paramontroseite VO2: calculated and measured properties

Volume: calculated: HSE06 10.67 Å³/atom; PBEsol 10.42 Å³/atom; HISS 10.65 Å³/atom; HSE12s 10.63 Å³/atom; BEEF-vdW 11.01 Å³/atom; r2SCAN 10.55 Å³/atom; optPBE-vdW 10.78 Å³/atom; SevenNet-l3i5 (machine-learned potential) 11.37 Å³/atom; PBE 10.9 Å³/atom; r²SCAN+U 10.74 Å³/atom; r²SCAN+rVV10 10.31 Å³/atom | lab: 11.21 Å³/atom (diffraction)
Density: calculated: r2SCAN 4.353 g/cm³; PBE 4.21 g/cm³; r²SCAN+U 4.27 g/cm³; HSE06 4.3 g/cm³ | lab: 4 g/cm³ (paramontroseite, orthorhombic)